formula & space group & method & volume [Å³ per atom] & measured \\
\hline
monoclinic Ta$_{3}$Si$_{5}$Ge & C2 & DFT (PBEsol) & 14.6 & - \\
hexagonal SrLa & P$\bar{6}$m2 & PET-MAD-S 1.6 (machine-learned potential) & 42.6 & - \\
tetragonal TiZrO$_{4}$ & I$\bar{4}$m2 & MACE-MPA-0+D3(BJ) (machine-learned potential) & 13.2 & - \\
3C-GaP & - & PBEsol+D3(BJ) & 19.6 & volume 20.24 Å³/atom (diffraction) \\
GeSiO4 & Cc & MACE-MPA-0 (machine-learned potential) & 16.4 & - \\
tetragonal SnSi$_{2}$ & I4$_{1}$/amd & PET-OMAD-S (machine-learned potential) & 19.5 & - \\
cubic RuSi$_{2}$ & Fm$\bar{3}$m & DFT (r2SCAN) & 14.9 & - \\
orthorhombic Ni$_{2}$GaAs & Pmn2$_{1}$ & DFT (LDA) & 12.8 & - \\
orthorhombic K$_{2}$AgAs & Cmcm & PET-OMAD-S+D3(BJ) (machine-learned potential) & 26.6 & K2AgAs (C2221): volume 29.86 Å³/atom (diffraction) \\
cubic Ca$_{3}$ZnF$_{8}$ & Pm$\bar{3}$m & DFT (PBEsol) & 12.5 & - \\
orthorhombic Zr$_{3}$Ti$_{3}$NiAl$_{2}$ & Amm2 & DFT (LDA) & 17.3 & - \\
Ge2Sb2Te5 & Cm & DFT (r2SCAN) & 31.8 & - \\
tetragonal In & I4/mmm & DFT (LDA) & 24.7 & volume 26.14 Å³/atom (diffraction) \\
cubic Cr & Im$\bar{3}$m & DFT (PBEsol) & 11.1 & volume 11.99 Å³/atom (diffraction) \\
cubic Sr$_{2}$HfTiO$_{6}$ & Fm$\bar{3}$m & DFT (PBE) & 13.2 & - \\
trigonal Tl$_{3}$Al$_{3}$P$_{3}$SbAs$_{2}$ & P31m & PET-OMat-S+D3(BJ) (machine-learned potential) & 26.0 & - \\
monoclinic Cd$_{2}$Zn$_{2}$SSe$_{3}$ & Pm & DFT (PBE) & 25.6 & - \\
monoclinic Mg$_{2}$HgZnSe$_{4}$ & Cm & SevenNet-l3i5+D3(BJ) (machine-learned potential) & 26.0 & - \\
tetragonal MgZn$_{4}$O$_{5}$ & I$\bar{4}$ & SevenNet-l3i5 (machine-learned potential) & 12.4 & - \\
tetragonal Bi$_{2}$O$_{2}$Te & I4/mmm & DFT (PBEsol) & 19.9 & - \\
hexagonal CaGa$_{2}$ & P6$_{3}$/mmc & DFT (PBE) & 21.8 & - \\
monoclinic CSi$_{4}$ & C2/m & DFT (PBE) & 14.3 & - \\
rock-salt SnTe & Fm-3m & DFT (PBE) & 32.9 & volume 31.11 Å³/atom (diffraction) \\
Cd2Zn8S8TeSe & Pm & PET-MAD-S 1.6 (machine-learned potential) & 21.8 & - \\
trigonal Ru$_{3}$AlSi$_{2}$ & P$\bar{3}$m1 & PET-OMAD-S (machine-learned potential) & 12.5 & - \\
orthorhombic Ta$_{2}$AsP & Amm2 & PET-OMAD-S (machine-learned potential) & 16.3 & - \\
monoclinic MgZnI$_{4}$ & P2/m & rev-vdW-DF2 & 33.1 & - \\
orthorhombic Cd$_{2}$Zn$_{2}$Te$_{3}$Se & Fmm2 & Stillinger-Weber (force field) & 29.5 & - \\
monoclinic SnGeO$_{4}$ & C2 & SevenNet-l3i5 (machine-learned potential) & 19.7 & - \\
monoclinic ZnCdSn$_{2}$O$_{6}$ & Cm & SCAN & 13.0 & - \\
hexagonal InS & P6$_{3}$/mmc & r²SCAN+D3(BJ) & 26.5 & InS (Pnnm): volume 23.29 Å³/atom (diffraction) \\
CuZnS2 & P3m1 & PET-OMat-S (machine-learned potential) & 18.9 & - \\